compound, space group, case, method, V/N [Å³/atom], measured
TiMoS3Se, P3m1, +2.25% uniaxial deformation along [11-20], HSE06+D3(BJ), 18.1, -
LaPtSi, I4_1md, ε_biax = -0.5% in the (001) plane, DFT-LDA, 21.1, -
LuGa2AlO6, R-3, -, DFT (PBEsol), 10.8, -
MgCdSTe, Pmm2, -, PET-MAD-S 1.6+D3(BJ) (machine-learned potential), 28.3, -
Pt4ZnGe2, P4/mmm, -, DFT (PBEsol), 15.4, -
LiBeP, F-43m, -, DFT-LDA, 12.4, LiBeP (P4/nmm): volume 13.15 Å³/atom (diffraction)
Mg4ScAg3, Im-3m, -, r2SCAN meta-GGA, 19.4, -
Ti6O, P-31m, +2% biaxial strain in the (11-20) plane, vdW-DF-C09, 15.2, unstrained Ti6O (P-31m): volume 15.43 Å³/atom (diffraction)
LiHfSe2, P-3m1, -, PET-OMAD-S (machine-learned potential), 19.1, -
Ge5S2Se2Te, R3m, -, HSE06 hybrid DFT, 23.2, -
Ti3Ni2Zn3, P-62m, -, DFT (PBEsol), 14.0, -
SnS2, Pna2_1, -, r²SCAN+D3(BJ)-ATM, 27.4, -
CsHF, C2/m, pressurized to 4.5 GPa, PET-OMat-S (machine-learned potential), 18.8, -
Ga3NAs2, P3m1, -, SG4, 18.6, -
Cs2CdZnP2, P-6m2, -, HSE06 hybrid DFT, 31.1, -
LiBaSH, P4/nmm, -, DFT-LDA, 19.5, -
AuMg3Zn2, Amm2, -, vdW-DF3-opt2, 17.2, -
Na3VO4, P-43m, -, vdW-DF, 15.7, -
Ag2CuTaTe4, P-42m, -, rev-vdW-DF2, 31.0, -
TiIr2Sn, I4/mmm, -, MS0, 15.4, -
SiO2, Pna2_1, -, vdW-DF3-opt2, 14.2, SiO2 (P3221): volume 13.03 Å³/atom (diffraction)
Al2NP, Pmc21, -4.5% uniaxial strain along [010], WC, 14.6, -
InGa2AlSb2As2, Cm, -, SevenNet-0 (machine-learned potential), 28.2, -
Sb4Se4TeS, P2/m, -, MACE-MPA-0+D3(BJ) (machine-learned potential), 26.6, -